Calculated properties

BiGaSO<sub>6</sub> (P312, no. 149)
functional: PBEsol
cell volume per atom: 11.3 Å3/atom

V (Im-3m, no. 229)
functional: PBEsol
cell volume per atom: 13.0 Å3/atom
experiment: volume = 13.83 Å³/atom (298 K, diffraction)

YTiBr<sub>2</sub>Cl<sub>4</sub> (P1, no. 1)
functional: HSE06+D3(BJ)
calculated E<sub>g</sub>: 2.63 eV

zinc-blende CdS (F-43m)
functional: PBEsol
cell volume per atom: 24.7 Å3/atom
experiment: volume = 24.81 Å³/atom (diffraction)